Simulation summary

compound & symmetry & system & theory & result & measured \\
\hline
Na2Li3B5O10 & No. 14 & - & HSE06 & theoretical bandgap 7.16 eV & - \\
LaYPd6 & No. 123 & - & r2SCAN & formation energy per atom -0.85 eV per atom & - \\
BaCuBS3 & No. 12 & - & r2SCAN & net magnetic moment μ 0.00 Bohr magnetons per atom & - \\
TlInI2 & No. 166 & - & r2SCAN+rVV10 & formation energy per atom -0.58 eV per atom & - \\
(CO2)(BrCl) & P21 & - & HSE06+D3 & theoretical bandgap 4.02 eV & - \\
PdAu2Cl4 & No. 2 & - & r2SCAN+rVV10 & crystal density 6.57 g/cm³; E_hull (compound itself excluded from the hull) 24 meV per atom & - \\
PbIn2Se4 & No. 66 & - & a Pourbaix diagram (r2SCAN+rVV10, with tabulated energies of ions and oxides) & maximum fraction of atoms other than O and H dissolved or released as gas at pH 1 between −0.7 and 0.7 V 100 %; volume of O-bearing solid corrosion products normalised to the parent volume where the parent is least stable in the −0.7 to 0.7 V window at pH 1 0.0; maximum Pourbaix decomposition energy at pH 1 from −0.7 to 0.7 V 0.78 eV per atom & - \\
LaMnSi & No. 129 & - & r2SCAN & largest site-resolved magnetic moment 3.64 μB; energy by which FM order is favored over the best competing order -146.2 meV per magnetic atom & ordered moment = 3.27 μB (powder, for Mn, 1.4 K, neutron diffraction) \\
Tl2MgNiCl6 & No. 164 & - & r2SCAN+rVV10 & atomic volume 23.5 Å3/atom & - \\
AgP4I & No. 2 & - & HSE06 & theoretical smallest direct gap 1.05 eV & - \\
V2O2F & No. 12 & - & r2SCAN+rVV10 & largest site-resolved magnetic moment 1.69 μB; magnetisation μ_0M 0.00 T; Fermi-level spin polarization magnitude 0.0 %; energy by which FM order is favored over the best competing order -136.4 meV per magnetic atom & - \\
ThBr2F2 & No. 63 & - & r2SCAN+rVV10 & atomic volume 21.1 Å3/atom & - \\
Ni2TeSe3 & No. 4 & - & r2SCAN & bulk modulus B 65 GPa & - \\
NaAgO2 & P21/c & - & r2SCAN & crystal density 5.23 g/cm³; E_hull (compound itself excluded from the hull) 30 meV per atom; cohesive energy of the solid 3.17 eV per atom & - \\
Na-ordered P2-NaCo2O4 & No. 59 & - & r2SCAN+rVV10 & atomic volume 10.5 Å3/atom & - \\
Tl2HgSnSe4 & No. 121 & temperature: 300, carriers: holes, doping: 19 & r2SCAN & second-best-axis μ_p at 300 K computed with AMSET 27 cm2/V·s; polar optical phonon (POP) fraction of intrinsic hole scattering at 300 K 96 %; hole POP scattering rate at 300 K (undoped crystal) 156.5 per ps; hole drift mobility μ computed using AMSET at a carrier density of 10¹⁹ cm⁻³ and 300 K 51 cm2/V·s; σ (p = 10¹⁹ cm⁻³, 300 K, AMSET) 82 S/cm; hole deformation potential Ξ_h 4.3 eV & - \\